Simulation summary

RPBE predicts that metallic silver (Ag) [Fm-3m] has a volume of 18.8 A^3/atom. In the lab, Ag (Fm-3m) shows a volume of 16.87 Å³/atom (diffraction).
MS2 predicts that Na1 Pt4 Sb2 [R-3m] (remark: doubtful: it includes the strain energy of another functional's geometry) has a formation energy per atom of -0.28 eV atom⁻¹.
DFT (LDA) predicts that cubic perovskite lead metastannate (remark: doubtful) has a hole eff. mass (directional harmonic avg.) of 1.416 m_e.
DFT (PBE) gives Fe1 Ni6 Pt1 [P4/mmm] (+2% uniaxial strain along [110]) a calculated Eg of 0.00 eV.
DFT (PBE) predicts that Al1 Ga1 In2 P4 [R3m] has a hole eff. mass (directional harmonic avg.) of 0.190 m_e.
PBE+U gives SrMnCr4O8 [Imm2] a volume of 13.4 A^3/atom.
DFT (PBEsol) predicts that In3 O6 Y1 [R3] has a formation energy per atom of -2.14 eV atom⁻¹.
PET-MAD-S 1.6+D3(BJ) (machine-learned potential) gives ordered InP0.8As0.2 [I-4m2] (+0.75% biaxial strain in the (001) plane) a volume of 26.0 A^3/atom.
PBE+D3(BJ) gives Hf1 Se4 Ta1 [P-6m2] (on the lattice of TaMoSe4) a density of states within about 0.2 eV of the Fermi energy of 0.523 states/eV per atom.
DFT (PBE) predicts that Ni1 Si4 Ta1 [F222] has a formation energy per atom of -0.07 eV atom⁻¹.
EAM (force field) predicts that ordered W0.5Mo0.5 [Cmme] (+1% biaxial strain in the (010) plane) has a volume of 16.0 A^3/atom.
DFT (PBE) gives a two-dimensional (2D) nanosheet of Cd1 Ni1 Te4 Ti1 (+0.5% biaxial strain in its plane) (remark: doubtful) a work function φ of 4.61 eV.
PBE+D3(BJ) predicts that Hf1 S8 Ti2 Zr1 [P2/m] has a volume of 19.9 A^3/atom.
SevenNet-l3i5 (machine-learned potential) gives Na3PaF8 [I4/mmm] (+1.2% uniaxial strain along [001]) a strain energy of 0.498 meV atom⁻¹ and a σ (uniaxial, tension positive) of 0.949 GPa.
HSE06@PBE predicts that MgZr2O5 [Cmcm] (+1.5% biaxial strain in the (001) plane) has a calculated Eg (direct) of 6.454 eV.
CHGNet 0.3.0 (machine-learned potential) predicts that ordered Cd0.25Mg0.75O [Pm] has a GH of 26.86 GPa, a Young's modulus (Voigt–Reuss–Hill average) of 73.98 GPa, a Poisson's ratio (Voigt–Reuss–Hill average) of 0.377, a polycrystalline P-wave velocity of 5.948 km/s, a shear sound speed (polycrystalline) of 2.643 km/s and a Debye temperature from elastic constants of 373.3 K.
SevenNet-0 (machine-learned potential) predicts that ZrTe2 [P-3m1] has a formation energy per atom of -0.91 eV atom⁻¹. As measured, ZrTe2 (P-3m1) has a formation enthalpy of -294.1 kJ/mol (powder, 298.15 K, fluorine combustion calorimetry).
PBE0 predicts that Ge1 Mg4 O8 Si1 [F-43m] (on the lattice of Mg4PbSiO8) has a calculated Eg of 5.68 eV.
DFT (PBE) gives Nb1 Sn3 Te8 [P-6m2] a density of states within about 0.4 eV of the Fermi energy of 0.619 states/eV per atom.
AM05 predicts that zinc telluride (ZnTe) [F-43m] has a volume of 28.2 A^3/atom. Experimentally, it has a volume of 28.22 Å³/atom (diffraction).
DFT (r2SCAN) predicts that wurtzite gallium monoarsenide [P63mc] has a hole eff. mass (directional harmonic avg.) of 0.141 m_e. In the lab, GaAs (phase not stated) shows a hole mass of 0.082 m_e (4 K).
HSE06@PBE gives As1 Cl6 K2 Na1 [Fm-3m] (at 2 GPa) a calculated Eg of 4.02 eV.
PBE+D4 predicts that RbLiSe2 [P63/mmc] has a hole eff. mass (directional harmonic avg.) of 0.907 m_e.
DFT (PBE) predicts that Ga1 O6 Ta1 Ti1 [P42nm] (at 7.5 GPa) has a calculated Eg of 1.83 eV.